First-principles data

At the DFT (r2SCAN) level, ZnHgSeTe (P3m1) (+3% biaxial strain in (001), no Poisson relaxation) shows a computed bandgap energy of 0.00 eV.

At the rVV10 level, ScBrI2 (C2/m) shows a lowest zone-center optical phonon frequency (negative if imaginary) of 34.05 cm^-1.

According to HSE12s, LaNiO3 (Imma) has a DOS near E_F (about ±0.2 eV) of 0.112 states/eV per atom.

At the HLE16 level, Cd4SiGeO8 (F-43m) shows an average ε_∞ of 3.600, a static refractive index n(0) averaged over directions of 1.897 and a signed birefringence (n_ε − n_ω) of 0.000.

At the r²SCAN+rVV10 level, Ni2SnPbO6 (R3) shows a maximum local spin moment of 1.681 Bohr magnetons.

According to M06-2X, Ba2SeS2 (C2/m) has a computed lowest direct band-gap energy E_dir of 4.760 eV.

At the DFT (r2SCAN) level, CaMgAgY (F-43m) (+2.4% uniaxial strain parallel to [110]) shows an average volume per atom of 26.6 Å³/atom.

Measurements on LuTaO4 (P2/c) find a volume of 11.92 Å³/atom (diffraction). According to DFT (r2SCAN), M'-lutetium tantalate has an average volume per atom of 12.0 Å³/atom.

Measurements on BaO (Fm-3m) find a density of 5.992 g/cm³. According to DFT (r2SCAN), B8 barium oxide has a cell length a of 3.785 Å, a unit cell dimension c of 6.615 Å, a ρ of 6.205 g/cm3, an average nearest-neighbor distance of 2.740 Å and an avg. distance from Ba to its 6 NNs of 2.740 Å.

At the mBEEF level, Cs2Sn2Cl5I (Amm2) ((001) plane strained biaxially by -1%) shows an average volume per atom of 37.7 Å³/atom.

At the hybrid DFT (HSE06) level, TaNbCo6Al4 (I4/mmm) ((001) plane strained biaxially by -2.25%) shows a DOS near E_F (about ±0.4 eV) of 0.307 states/eV per atom, an elastic strain energy of 16.99 meV atom⁻¹ and a mean in-plane stress (negative in compression) of -10.43 GPa.

According to DFT-PBEsol, Ag2HgSiO4 (I-42m) has a formation energy from the elements of -1.08 eV/atom.

At the r²SCAN+rVV10 level, LaIr3Pt2 (P6/mmm) shows a formation energy from the elements of -0.55 eV/atom.

As measured, BN (hexagonal (layered), P63/mmc) has a smallest direct gap of 6.42 eV (film, 300 K, photocurrent excitation spectroscopy). According to MGGAC, BN (boron nitride) (F-43m) has a computed lowest direct band-gap energy E_dir of 10.37 eV.

At the MACE-MPA-0 (machine-learned potential) level, LuInOSe2 (P4/nmm) shows a formation energy from the elements of -1.81 eV/atom.

According to DFT (r2SCAN), TiMoRuPt (Pmmm) has a DOS near E_F (about ±0.2 eV) of 0.945 states/eV per atom, an average electron speed at the Fermi level of 4.684 10⁵ m/s, a directionally averaged bare plasma frequency of 6.746 eV and a product of resistivity and electron mean free path, averaged over directions of 6.089 10⁻¹⁶ Ω m².